Simulation summary

formula; symmetry; experiment; method; remark; compression modulus [GPa]
tetragonal silver gallium sulfide; -; bulk modulus = 60 GPa (give or take 8, by high-pressure x-ray diffraction); r2SCAN+rVV10; -; 72
rock-salt RbBr; Fm-3m; bulk modulus = 13 GPa (polycrystal, 298 K); r2SCAN+rVV10; -; 16
potassium lead chloride; P21/c; -; HSEsol; it relaxed far from the starting structure; 25
CeSn3; Pm-3m; bulk modulus = 55 GPa; AM05; -; 70